Calculated properties

hexagonal diamond Si, substitutional Co dopant, 1 out of 36 / mBJ (remark: doubtful) / net spin moment of the cell 0.500 μB / largest spin moment on one atom 0.536 μB
ZrSnO4(001) slab (C2/c), 7.6-Å-thick slab / r2SCAN / surface energy 1.3 J/m²
1T'-WTe2 (P21/m) / r2SCAN+D3(BJ) / density of states within about 0.4 eV of the Fermi level 0.223 states/eV per atom
Y3Pt2Ni (P21/m), neutral Pt antisite on the Ni site, 24 atoms/cell / r2SCAN / density of states within about 0.4 eV of the Fermi level 0.605 states/eV per atom
Y2ZnIn (Fm-3m), (110) surface, 10.3 Å film / LDA / work function 3.9 eV
RbAlS2(110) slab (Ama2), 10.5-Å-thick slab / N12 / ionization potential 5.2 eV
Ag3CdBi8S15 (P1), closely spaced impurity pair / r2SCAN+SOC (remark: doubtful: it includes the strain energy of another functional's geometry) / interaction energy of the pair (negative for attraction) 0.100 eV
Y2Pd2In(100) slab (P4/mbm), 15.3-Å-thick slab / r2SCAN-L (remark: doubtful: it includes the strain energy of another functional's geometry) / surface energy 1.3 J/m²
tetragonal scheelite BiVO4 (I41/a) / PBEsol / bulk modulus 138 GPa [expt.: BiVO4 (C2/c): bulk modulus 150 GPa]
marcasite-type RuN2(100) slab, 6.1-Å-thick slab / HSEsol+SOC / calculated band gap 0.0 eV
AgHg2TlS4 (I-42m) / PBEsol / bulk modulus 59 GPa
α-TeO2 / r2SCAN / lattice constant a 4.845 Å / lattice constant c 7.702 Å [expt.: a = 4.809, c = 7.61 Å (powder X-ray diffraction)]
Au2AgZn (R-3m), (11-20) surface, 4.3 Å film / LDA / work function 4.5 eV
MgCdZn4O6 (Pm), Li at the Mg position, 1 out of 4 / HSE06 / calculated widest gap near the Fermi level 2.367 eV / calculated gap between filled and empty levels 0.000 eV
PdPt3Cu4 (Im-3m) / r2SCAN / calculated band gap 0.0 eV
Ga4Al2In2Te3SeS4 (Cm) / PET-OMat-S+D3(BJ) (machine-learned potential) / volume 26 Å³ per atom
NiAs-type AlAs (P63/mmc), Se at the Al position, 1 out of 18 / OFR2 (remark: doubtful: it includes the strain energy of another functional's geometry) / substitution energy 1.8 eV
Ru2Rh2NiAl5, (110)-oriented film, thickness of about 8 Å, with substitution of the outermost Ru by Pt / optB86b-vdW (remark: doubtful) / density of states within about 0.2 eV of the Fermi level 0.373 states/eV per atom
D03 Fe3Ga, Ni at the Ga position, doped with 12.5% nickel / PBEsol+DMFT / largest lasting moment of a d shell in the paramagnet 2.268 μB / largest instantaneous moment of a d shell 2.571 μB
Ba2SrPt7B2 (C2/m) / r2SCAN / lattice constant a 9.767 Å / lattice constant b 5.639 Å / lattice constant c 8.553 Å
La2Rh2In3 (C2/m) / PBEsol / lowest optical phonon at the zone centre (negative if imaginary) 65.94 cm⁻¹
CoNi2Sn4(110) slab (C2/m), 7.6-Å-thick slab / WC / work function 4.3 eV
CdSbO2Cl (P21/m) / r2SCAN+rVV10 / volume 18 Å³ per atom
Nb12Al5SiC6 (P-62m) / r2SCAN+rVV10 / density of states within about 0.4 eV of the Fermi level 0.350 states/eV per atom